{"compound": "In₆O₁₂W", "space_group": "R-3", "method": "DD-r2SCANH with spin-orbit coupling", "calculated band gap [eV]": 4.45}
{"compound": "βII-Li₃O₄V", "method": "r²SCAN", "volume [Å³/atom]": 10.5, "expt.": "volume 10.65 Å³/atom (diffraction)"}
{"compound": "HfIrGa", "space_group": "P-62m", "method": "r²SCAN", "calculated band gap [eV]": 0.00}
{"compound": "Li3IrF6", "space_group": "R3", "method": "r²SCAN", "net moment [μB/atom]": 0.00}